Calculated properties

At the HSE06 level, a Pt substitutional on Ag (PtAg) in delafossite AgAlO<sub>2</sub> (R-3m) (on 1 of 7 sublattice sites) shows a calculated width of the largest electronic gap close to E<sub>F</sub> of 1.873 eV and a calculated gap between the highest occupied and lowest unoccupied levels of 0.000 eV. When undoped AgAlO2 (R-3m) is measured, the optical gap is 3.6 eV (powder, diffuse reflectance).

At the r2SCAN level, InAl<sub>3</sub>P<sub>2</sub>As<sub>2</sub> (Cm) shows a calculated width of the largest electronic gap close to E<sub>F</sub> of 1.829 eV and a calculated gap between the highest occupied and lowest unoccupied levels of 1.829 eV.

According to r2SCAN+rVV10, Cs<sub>3</sub>Li<sub>2</sub>Br<sub>5</sub> (Imm2) has a calculated width of the largest electronic gap close to E<sub>F</sub> of 4.931 eV and a calculated gap between the highest occupied and lowest unoccupied levels of 4.931 eV.

According to mBJ, orthorhombic SiS2 (Ibam) has a calculated width of the largest electronic gap close to E<sub>F</sub> of 4.099 eV and a calculated gap between the highest occupied and lowest unoccupied levels of 4.099 eV.

According to HISS, CsCoC4O4 (I-4) has a calculated width of the largest electronic gap close to E<sub>F</sub> of 5.563 eV and a calculated gap between the highest occupied and lowest unoccupied levels of 5.563 eV.

At the DSH level, ZnSiO<sub>3</sub> (Ibam) shows a calculated width of the largest electronic gap close to E<sub>F</sub> of 8.003 eV and a calculated gap between the highest occupied and lowest unoccupied levels of 8.003 eV.

At the r2SCAN+D3(BJ)-ATM level, InGa4Al3P8 (P-4m2) shows a calculated width of the largest electronic gap close to E<sub>F</sub> of 1.699 eV and a calculated gap between the highest occupied and lowest unoccupied levels of 1.699 eV.

According to PBEsol, neutral Zn on the Hg site (ZnHg) in HgZnS<sub>2</sub> (R3m) (28-site supercell) has a calculated width of the largest electronic gap close to E<sub>F</sub> of 0.508 eV and a calculated gap between the highest occupied and lowest unoccupied levels of 0.508 eV.

According to DSH, a Te substitutional on I (TeI) (next to 1 Li and 2 Sc) in LiScI<sub>4</sub> (C2/m) (on 1 of 24 sublattice sites) (remark: doubtful) has a calculated width of the largest electronic gap close to E<sub>F</sub> of 2.132 eV.

At the HISS level, HgCoC<sub>4</sub>N<sub>4</sub>S<sub>4</sub> (C2) shows a calculated width of the largest electronic gap close to E<sub>F</sub> of 3.963 eV, a calculated gap between the highest occupied and lowest unoccupied levels of 3.963 eV and a maximum site-projected spin moment of 2.587 μB.

At the r2SCAN+rVV10 level, orthorhombic LaInO<sub>3</sub> shows a calculated width of the largest electronic gap close to E<sub>F</sub> of 3.498 eV and a calculated gap between the highest occupied and lowest unoccupied levels of 3.498 eV.

According to r2SCAN, a neutral N vacancy defect (VN) (site 4 of 5) in Sc<sub>3</sub>InGaN<sub>5</sub> (R3m) (40-site supercell) has a calculated width of the largest electronic gap close to E<sub>F</sub> of 0.328 eV and a calculated gap between the highest occupied and lowest unoccupied levels of 0.000 eV.

At the HSE06 level, Si substituting for B in BaBF5 (Pmn21) (1 in 4) shows a calculated width of the largest electronic gap close to E<sub>F</sub> of 4.735 eV, a calculated gap between the highest occupied and lowest unoccupied levels of 3.169 eV, a net μ<sub>spin</sub> per cell of 1 μB and a maximum site-projected spin moment of 0.159 μB.

According to HSE06, Sn substituting for As in Tl2BiAsTe4 (P2/m) (1 in 4) has a calculated width of the largest electronic gap close to E<sub>F</sub> of 0.400 eV and a calculated gap between the highest occupied and lowest unoccupied levels of 0.000 eV.

According to HSEsol, a neutral N vacancy defect (VN) in YInAl<sub>2</sub>N<sub>4</sub> (I-4) (40-site supercell) has a calculated width of the largest electronic gap close to E<sub>F</sub> of 1.304 eV, a calculated gap between the highest occupied and lowest unoccupied levels of 0.756 eV, a net μ<sub>spin</sub> per cell of 1 μB and a maximum site-projected spin moment of 0.055 μB.

At the DD-PBE0 level, a neutral Li vacancy defect (VLi) in LiBaP (P-6m2) (54-site supercell) shows a calculated width of the largest electronic gap close to E<sub>F</sub> of 0.994 eV and a maximum site-projected spin moment of 0.045 μB.

According to r2SCAN+D3(BJ), a neutral I vacancy in Y2CI2 (P-3m1) (45-atom cell) has a calculated width of the largest electronic gap close to E<sub>F</sub> of 0.906 eV and a calculated gap between the highest occupied and lowest unoccupied levels of 0.000 eV.

According to HSE06, a neutral Tl vacancy defect (VTl) in LiTl<sub>2</sub>GaF<sub>6</sub> (P-3m1) (30-site supercell) has a calculated width of the largest electronic gap close to E<sub>F</sub> of 3.959 eV, a calculated gap between the highest occupied and lowest unoccupied levels of 1.600 eV, a net μ<sub>spin</sub> per cell of 1 μB and a maximum site-projected spin moment of 0.335 μB.

According to HLE17, neutral Al on the In site (AlIn) (site 2 of 5) in In<sub>5</sub>Al<sub>3</sub>P<sub>7</sub>Sb (Pm) (32-site supercell) has a calculated width of the largest electronic gap close to E<sub>F</sub> of 1.100 eV and a calculated gap between the highest occupied and lowest unoccupied levels of 1.100 eV.

According to HSE06, Sn substituting for Mg in Mg2C3 (C2/m) (1 in 24) has a calculated width of the largest electronic gap close to E<sub>F</sub> of 1.707 eV and a calculated gap between the highest occupied and lowest unoccupied levels of 1.707 eV.

At the HSE06 level, BeZnTe<sub>2</sub> (Cm) shows a calculated width of the largest electronic gap close to E<sub>F</sub> of 2.776 eV and a calculated gap between the highest occupied and lowest unoccupied levels of 2.776 eV.

At the HSE06 level, a neutral In vacancy defect (VIn) (site 1 of 2) in InAl<sub>2</sub>Sb<sub>3</sub> (Pm) (24-site supercell) shows a calculated width of the largest electronic gap close to E<sub>F</sub> of 0.965 eV and a calculated gap between the highest occupied and lowest unoccupied levels of 0.000 eV.

At the HSE06 level, a Hg substitutional on In (HgIn) (site 1 of 2) in In<sub>3</sub>AlP<sub>2</sub>As<sub>2</sub> (Amm2) (Hg doping level: 16.7%) shows a calculated width of the largest electronic gap close to E<sub>F</sub> of 0.818 eV and a calculated gap between the highest occupied and lowest unoccupied levels of 0.000 eV.

At the PBEsol+D3(BJ) level, a Te substitutional on S (TeS) in GeS<sub>2</sub> (I-42d) (on 1 of 32 sublattice sites) shows a calculated width of the largest electronic gap close to E<sub>F</sub> of 2.061 eV and a calculated gap between the highest occupied and lowest unoccupied levels of 2.061 eV. In the lab, undoped GeS2 (amorphous) shows an optical gap of 3.2 eV (298 K, approximate).

At the PBEsol level, As substituting for Se (3-fold site) in RbTlCdSe2 (C2/m) (1 in 12) shows a calculated width of the largest electronic gap close to E<sub>F</sub> of 0.721 eV and a calculated gap between the highest occupied and lowest unoccupied levels of 0.000 eV.

At the HSE03 level, In4Ga4P3As5 (P3m1) shows a calculated width of the largest electronic gap close to E<sub>F</sub> of 0.420 eV and a calculated gap between the highest occupied and lowest unoccupied levels of 0.420 eV.

At the PBEsol+D3(BJ) level, SnCaN2 (R-3m, #166) shows a calculated width of the largest electronic gap close to E<sub>F</sub> of 1.516 eV and a calculated gap between the highest occupied and lowest unoccupied levels of 1.516 eV. As measured, it has a band gap of 2.3 eV (UV-vis diffuse reflectance).

According to BEEF-vdW, In substituting for B in RbBC4N4 (I41/a) (1 in 4) has a calculated width of the largest electronic gap close to E<sub>F</sub> of 6.240 eV and a calculated gap between the highest occupied and lowest unoccupied levels of 6.240 eV.

At the PBEsol level, a Si substitutional on Ga (SiGa) in Ga<sub>2</sub>Se<sub>5</sub> (I4/m) (on 1 of 8 sublattice sites) shows a calculated width of the largest electronic gap close to E<sub>F</sub> of 1.601 eV and a calculated gap between the highest occupied and lowest unoccupied levels of 0.000 eV.

According to HSE06, K2Ag2GeS4 (Fddd) has a calculated width of the largest electronic gap close to E<sub>F</sub> of 2.898 eV and a calculated gap between the highest occupied and lowest unoccupied levels of 2.898 eV.

At the HSE06 level, Rb2NiBr4Cl2 (I4/mmm) shows a calculated width of the largest electronic gap close to E<sub>F</sub> of 0.792 eV and a calculated gap between the highest occupied and lowest unoccupied levels of 0.792 eV.

At the r2SCANh level, Mn substituting for Ge in stannite Cu2ZnGeSe4 (I-42m) (1 in 4) (remark: doubtful: the run may have ended in a false, metastable or unconverged electronic or spin state) shows a calculated width of the largest electronic gap close to E<sub>F</sub> of 0.211 eV and a calculated gap between the highest occupied and lowest unoccupied levels of 0.000 eV. Experimentally, undoped Cu2ZnGeSe4 (tetragonal) has a band gap of 1.63 eV.